Computed values

## rhombohedral Pb3Ge11 (No. 160)
DFT-PBEsol results
remark: without LO-TO splitting
highest phonon wavenumber at q = 0 (without LO–TO splitting): 259 cm-1

## alpha-quartz GeO2, biaxial ε∥ = -1.5%, (0001) plane
DFT (LDA) results
remark: without LO-TO splitting
highest phonon wavenumber at q = 0 (without LO–TO splitting): 864 cm-1
experimental value: unstrained GeO2 (P3121): highest zone-centre phonon 960 cm⁻¹ (Raman)

## tetragonal Hf2MoNi (No. 123)
MACE-MPA-0 (machine-learned potential) results
remark: without LO-TO splitting
highest phonon wavenumber at q = 0 (without LO–TO splitting): 198 cm-1

## hexagonal CuAu (No. 191)
PET-OMat-S (machine-learned potential) results
remark: without LO-TO splitting
highest phonon wavenumber at q = 0 (without LO–TO splitting): 228 cm-1

## cubic Ba2ZrPtO6 (No. 225)
PET-OMAD-S (machine-learned potential) results
remark: without LO-TO splitting
highest phonon wavenumber at q = 0 (without LO–TO splitting): 756 cm-1

## trigonal TaTi2Si3C6 (No. 156)
PET-MAD-S 1.6 (machine-learned potential) results
remark: without LO-TO splitting
highest phonon wavenumber at q = 0 (without LO–TO splitting): 833 cm-1

## Mn2AlB2 MAB phase
MACE-MPA-0 (machine-learned potential) results
remark: without LO-TO splitting
highest phonon wavenumber at q = 0 (without LO–TO splitting): 796 cm-1

## trigonal Ta5Mo (No. 164)
DFT-r2SCAN results
remark: without LO-TO splitting
highest phonon wavenumber at q = 0 (without LO–TO splitting): 202 cm-1

## cubic TiIrHgAl (No. 216)
rVV10 results
remark: without LO-TO splitting
highest phonon wavenumber at q = 0 (without LO–TO splitting): 228 cm-1

## tetragonal In3Ga2Al2Sb7 (No. 119)
DFT-PBEsol results
remark: without LO-TO splitting
highest phonon wavenumber at q = 0 (without LO–TO splitting): 315 cm-1

## Pd4AuSn (C2/m), -1.5% uniaxial strain along [001]
DFT-PBEsol results
remark: without LO-TO splitting
highest phonon wavenumber at q = 0 (without LO–TO splitting): 206 cm-1

## tetragonal La2NiP2 (No. 139)
HSE12s results
remark: without LO-TO splitting
highest phonon wavenumber at q = 0 (without LO–TO splitting): 389 cm-1

## InGa5P5Sb (P3m1)
SOGGA11 results
remark: without LO-TO splitting
highest phonon wavenumber at q = 0 (without LO–TO splitting): 365 cm-1

## tetragonal La4Cu4O4SSe3 (No. 99)
DFT-r2SCAN results
remark: without LO-TO splitting
highest phonon wavenumber at q = 0 (without LO–TO splitting): 531 cm-1

## trigonal CaLa3Al8 (No. 156)
PET-MAD-S 1.6 (machine-learned potential) results
remark: without LO-TO splitting
highest phonon wavenumber at q = 0 (without LO–TO splitting): 264 cm-1

## tetragonal NbCu3 (No. 129), in the NbAu3 lattice
DFT-PBEsol results
remark: without LO-TO splitting
highest phonon wavenumber at q = 0 (without LO–TO splitting): 167 cm-1